[r2SCAN+rVV10] cubic LiEr₆S₈ [Fm3̄m] (remark: 4f moments left out): magnetic moment = 0.00 μB/atom
[r2SCAN+U] monoclinic Ga₄V₂O₉ [C2/m]: volume = 10.8 Å³/atom
[r2SCAN+rVV10] monoclinic RhSnS [P2₁/c], temperature: 300, grain: 50: lattice thermal conductivity in its best direction at 300 K by the Boltzmann equation in r2SCAN = 16.65 W/(m K), mean lattice thermal conductivity with one isotope of each element at 300 K by the Boltzmann equation in r2SCAN = 16.09 W/(m K), share of the heat-carrying phonons' scattering that is by four-phonon collisions at 300 K by the Boltzmann equation in r2SCAN = 2.5 %, free path beyond which half of the heat is carried at 300 K by the Boltzmann equation in r2SCAN = 141.3 nm, lattice thermal conductivity along a at 300 K by the Boltzmann equation in r2SCAN = 16.22 W/(m K), lattice thermal conductivity along b at 300 K by the Boltzmann equation in r2SCAN = 15.37 W/(m K)
[r2SCAN+rVV10] hexagonal Sr₅Bi₃ [P6₃/mcm]: largest atomic moment = 0.06 μB, magnetisation = 0.04 T, size of the spin polarisation at Fermi level = 27 %
[HSE06] hexagonal CaSe [P6₃/mmc]: magnetic moment = 0.00 μB/atom
[r2SCAN] CaCd2O3 [Immm]: magnetic moment = 0.00 μB/atom
[Boltzmann equation in r2SCAN, with Zn's mass set to 16] hexagonal Gd₃ZnAlS₇ [P6₃], temperature: 300, mass of: Zn, mass: 16.0 (remark: without scattering by spins): mean lattice thermal conductivity at 300 K by the Boltzmann equation in r2SCAN, with one element's mass changed = 1.55 W/(m K), lattice thermal conductivity in its best direction at 300 K by the Boltzmann equation in r2SCAN, with one element's mass changed = 2.05 W/(m K), lattice thermal conductivity in its worst direction at 300 K by the Boltzmann equation in r2SCAN, with one element's mass changed = 1.30 W/(m K), ratio of the best direction's lattice thermal conductivity to the worst's at 300 K by the Boltzmann equation in r2SCAN, with one element's mass changed = 1.57, mean lattice thermal conductivity with one isotope of each element at 300 K by the Boltzmann equation in r2SCAN, with one element's mass changed = 1.58 W/(m K), lattice thermal conductivity along a at 300 K by the Boltzmann equation in r2SCAN, with one element's mass changed = 1.30 W/(m K)
[r2SCAN, Reuss's bound at 300 K] ZnMn2O4 [I41/amd]: Reuss bulk modulus at 300 K by r2SCAN = 145.1 GPa [experiment: bulk modulus 197 GPa]
[r2SCAN+DMFT at 600 K with a fixed double counting] tetragonal MnFeGa₂ [P4/mmm], double counting: fixed, kelvin: 600: magnetic ions' share of the states at the poorer edge of the gap by DMFT, taken as 0 if there is no gap or a wide band sets it = 0.00 %
[r2SCAN] tetragonal ZrTa₂N [P4/nmm]: root-mean-square Fermi velocity = 4.38 10⁵ m/s, plasma frequency along a = 4.83 eV, plasma frequency along b = 4.83 eV, plasma frequency along c = 3.84 eV
[a learned potential, in random cells that it relaxed and DFT didn't] tetragonal AgCdGaTe₃ [I4̄2d], pair: Ag Cd: ordering energy by a learned potential, in cells that it relaxed and DFT didn't = 24 meV per atom
[r2SCAN] rhombohedral Y₂Se [R3̄m], (101̄4) surface: surface energy = 0.70 J/m2
[HSE06, on the structure from r2SCAN, of the electrons alone, at long wavelengths] Na2Zn2O3 [P21/c]: birefringence in HSE06 = 0.059, refractive index in HSE06 = 1.795
[r2SCAN] tetragonal MgCdGe₂P₄ [I4̄]: magnetic moment = 0.00 μB/atom
[PBEsol] orthorhombic Ag₃Au₂Sn [Fddd]: density = 13.08 g/cm³, energy above competing phases = 28 meV/atom, states at Fermi level = 0.27 per eV per atom
[r2SCAN] TaPd9Sn2 [P4/mmm]: shear modulus = 71 GPa, Young's modulus = 188 GPa
[r2SCAN+U] rhombohedral TbFeO₃ [R3̄] (remark: 4f moments left out): largest atomic moment = 3.99 μB, magnetisation = 0.00 T, lead of parallel spins over the best other order = -16 meV per magnetic atom [experiment: TbFeO3 (Pnma): ordered moment 8.6 μB (for Tb, 1.5 K, total of two non-collinear modes, neutron diffraction); TbFeO3 (orthoferrite, Pnma): saturation magnetisation 0.0137 T (weak net moment of canted antiferromagnet)]
[phonons alone in r2SCAN, at 300 K] ScTcGe [P-62m], spin-orbit: if heavy: phonon-limited resistivity at 300 K = 146.81 μΩ cm, mean free path of electrons at 300 K in r2SCAN, with any correction for spin-orbit coupling = 2.3 nm
[r2SCAN] cubic Rh₂TaGa [Fm3̄m] (remark: the magnetic order is undecided): magnetic moment = 0.15 μB/atom
[r2SCAN] monoclinic Ti₅Os [C2/m], (001) surface: surface energy = 2.28 J/m2
[r2SCAN] orthorhombic Ta₃N₅: volume = 12.8 Å³/atom [experiment: volume 12.82 Å³/atom (diffraction)]
[r2SCAN] hexagonal Mg₂Cu₃Ge [P6₃/mmc]: redness a* less yellowness b* = -5.8
[PBE0] monoclinic ScOF: formation energy = -3.96 eV/atom
[r2SCAN] rhombohedral MgOsF₆ [R3̄]: volume = 12.7 Å³/atom